r2SCAN meta-GGA gives PbCd3S4 (Pm) (+0.75% equibiaxial strain in (001)) an atomic volume of 27.3 Å3/atom.
r2SCAN meta-GGA gives BaRhSO6 (P312) (sheared by +1.5% between the [0001] and [11-20] axes) a net magnetization of 0.11 μB per atom.
r2SCAN meta-GGA predicts that Y3In5 (Cmmm) has an atomic volume of 25.6 Å3/atom.
PBEsol+DMFT gives Fe2InO (I4_1/amd) (remark: not the ground state) a maximum PM-phase persistent d-shell moment of 2.230 Bohr magnetons and a highest instantaneous on-site magnetic moment of the d electrons of 2.561 Bohr magnetons.
SOGGA11 gives Al2NP (Pmn2_1) (remark: doubtful: the gap is so narrow that the bands may be crossed or inverted) a computed bandgap energy of 0.04 eV.
DFT (PBEsol) predicts that AuIn2 (Pnma) (+1% equibiaxial strain in (010)) has an atomic volume of 22.1 Å3/atom. When unstrained AuIn2 (Fm-3m) is measured, the volume is 22.91 Å³/atom (diffraction).
BEEF-vdW predicts that FeCu7 (Fm-3m) (remark: doubtful: it includes the strain energy of another functional's geometry) has an enthalpy of formation of 0.14 eV atom⁻¹.
DD-RSH-CAM gives anatase TiO2 (I41/amd) (+0.75% shear strain between [001] and [110]) a computed bandgap energy of 4.60 eV. As measured, unstrained TiO2 (anatase, I41/amd) has a band gap of 3.2 eV (bulk).
r2SCAN meta-GGA predicts that LaCoInGaBi (P-1) (P-1 ordering) has an electronic density of states near the Fermi level (within about 0.4 eV) of 0.512 states/eV per atom and an energy relative to the ordered Pmmm structure of 74.17 meV/atom.
r2SCAN meta-GGA gives SrCu2O2 (I4_1/amd) (-1% equibiaxial strain in (001)) a directionally averaged hole effective mass (harmonic mean) of 0.760 m0, an energy relative to the unstrained structure of 1.159 meV/atom and an avg. in-plane stress (+ = tension) of -1.051 GPa.
HSE06 hybrid DFT gives Ba2Zn2Se3S (P1) a calculated density of 4.032 g/cm^3, a ⟨dNN⟩ of 2.629 Å, a cell parameter a of 8.974 Å, a b-axis lattice constant of 8.973 Å and a c-axis length of 8.970 Å.
B3PW91 predicts that Zn2Hg2SSe3 (P-421m) has a computed direct band gap of 1.226 eV and a median optical transition energy of 5.569 eV.
SOGGA11 gives Ba2UMnO6 (Fm-3m) a maximum local spin moment of 4.408 Bohr magnetons.
PET-OMat-S (machine-learned potential) gives ordered Hg0.5Zn0.5PbSe0.5Te1.5 (Pmm2) (remark: without LO-TO splitting) a highest optical phonon frequency at Γ of 145 cm-1.
WC gives Pt2NiAl3 (P-4m2) (pressurized to 16 GPa) an electronic density of states near the Fermi level (within about 0.2 eV) of 0.466 states/eV per atom.
PET-MAD-S 1.6 (machine-learned potential) predicts that In6AlAsP2Sb4 (Cm) has an atomic volume of 30.1 Å3/atom.
PET-OMat-S (machine-learned potential) predicts that Lu6PdIn2 (P-62m) has an enthalpy of formation of -0.44 eV atom⁻¹.
r2SCAN meta-GGA gives Pd2AuCuSn4 (P-3m1) (constrained to the Co2AuCuSn4 lattice) an electronic density of states near the Fermi level (within about 0.2 eV) of 0.317 states/eV per atom.
r2SCANh predicts that InS (Pnnm) (remark: doubtful) has an absorption index k at 589 nm of 0.000.
DFT (PBEsol) gives CuAgSb2O4 (Pmn2_1) a computed direct band gap of 0.274 eV.
r2SCAN meta-GGA gives PtMoO4 (P2/c) an electronic density of states near the Fermi level (within about 0.4 eV) of 0.388 states/eV per atom.
HSE06 hybrid DFT gives Y2SnC (P6_3/mmc) (-3.6% axial strain along [11-20] at fixed cross-section) an electronic density of states near the Fermi level (within about 0.2 eV) of 0.304 states/eV per atom, an energy relative to the unstrained structure of 15.83 meV/atom and a uniaxial normal stress (compression negative) of -6.365 GPa.
B1WC gives KCuF6 (R-3) a computed bandgap energy of 2.43 eV.
PET-MAD-S 1.6+D3(BJ) (machine-learned potential) predicts that Ba4SbTe2Cl (I4/mmm) has an atomic volume of 41.6 Å3/atom.